Calculated properties

When wurtzite CdS (P63mc) (+3% uniaxial strain along [0001], other dimensions held) is calculated with r2SCAN meta-GGA, the mean distance to the nearest neighbour is 2.570 Å, the shortest distance from S to its first shell of neighbours is 2.570 Å and the longest distance from S to its first shell of neighbours is 2.586 Å.

We ran optB88-vdW on Rb2AuAgTe2 (#12) and found that its mean electron mass is 0.38 electron masses.

We ran r2SCAN+SOC on Ti3PtB4 (#47) and found that its density of states within about 0.2 eV of the Fermi level is 0.311 states/eV per atom.

When MgCu2-type YNi2 is calculated with HSEsol, the volume is 14.6 Å³ per atom. As measured, it has a volume of 15.26 Å³/atom (diffraction).

We ran DFT (PBEsol) on CsBrF (I4/mmm) and found that its volume is 29.8 Å³ per atom.

When V2MoFe (#225) is calculated with revTPSS, the volume is 12.7 Å³ per atom.

We ran DFT (PBEsol) on MgCdZnSe3 (#44) and found that its mean electron mass is 0.11 electron masses.

When Mg3Zn2S5 (#119) is calculated with r2SCAN meta-GGA, the mean electronic relative permittivity is 4.366 and the long-wavelength refractive index (mean over directions) is 2.089.